We ran HSE06 on BaMgBiF (P4/nmm, No. 129) and found that its calculated smallest valence-to-conduction band separation at the same k-point is 1.50 eV. In the lab, it shows a band gap of 0.9 eV (LaOAgS-type (1111) tetragonal, powder, diffuse reflectance).
When AgMgGaTe<sub>3</sub> (Cm, No. 8) is calculated with HSE06, the calculated smallest valence-to-conduction band separation at the same k-point is 1.04 eV, the calculated band gap including spin-orbit coupling is 0.93 eV, the ρ is 5.06 g/cc and the decomposition energy (negative if stable) is 27 meV atom⁻¹.
When hexagonal InGaO3 (P63/mmc) is calculated with HSE06, the calculated smallest valence-to-conduction band separation at the same k-point is 3.54 eV, the calculated band gap including spin-orbit coupling is 3.31 eV, the ρ is 6.73 g/cc and the decomposition energy (negative if stable) is 10 meV atom⁻¹. Experiment gives InGaO3 (β-Ga2O3 type, C2/m) a band gap of 3.3 eV (approximate).
We ran HSE06 on Y<sub>2</sub>RuO<sub>6</sub> (P2<sub>1</sub>/c, No. 14) and found that its calculated smallest valence-to-conduction band separation at the same k-point is 1.35 eV and its calculated band gap including spin-orbit coupling is 1.25 eV.
We ran HSE06 on BiPO4 (P21/m) and found that its calculated smallest valence-to-conduction band separation at the same k-point is 5.52 eV.
We ran HSE06+D3 on Ag<sub>2</sub>CdSiTe<sub>3</sub>S (P1, No. 1) and found that its calculated smallest valence-to-conduction band separation at the same k-point is 1.78 eV, its calculated band gap including spin-orbit coupling is 1.64 eV, its ρ is 5.81 g/cc and its decomposition energy (negative if stable) is 60 meV atom⁻¹.
When Rb3BP2 (C2/c) is calculated with r²SCAN+rVV10, the calculated smallest valence-to-conduction band separation at the same k-point is 2.13 eV.
When Ca5P8 (C2/m) is calculated with r2SCAN, the calculated smallest valence-to-conduction band separation at the same k-point is 1.43 eV.
We ran r²SCANh on InGaSe<sub>3</sub> (P6<sub>1</sub>, No. 169) and found that its calculated smallest valence-to-conduction band separation at the same k-point is 2.43 eV, its calculated band gap including spin-orbit coupling is 2.35 eV, its ρ is 5.15 g/cc and its decomposition energy (negative if stable) is -11 meV atom⁻¹.
We ran HSE06 on Sr<sub>2</sub>Ti<sub>3</sub>O<sub>8</sub> (Cmm2, No. 35) and found that its calculated smallest valence-to-conduction band separation at the same k-point is 3.74 eV, its calculated band gap including spin-orbit coupling is 3.31 eV, its ρ is 4.83 g/cc and its decomposition energy (negative if stable) is 39 meV atom⁻¹.
We ran HSE06 on ilmenite-type potassium metaantimonate and found that its calculated smallest valence-to-conduction band separation at the same k-point is 4.59 eV and its calculated band gap including spin-orbit coupling is 4.40 eV.
When Ba<sub>2</sub>Cu<sub>7</sub>(AsO<sub>4</sub>)<sub>6</sub> (P-1, No. 2) is calculated with r²SCAN+U, the calculated smallest valence-to-conduction band separation at the same k-point is 2.10 eV and the calculated band gap including spin-orbit coupling is 2.08 eV.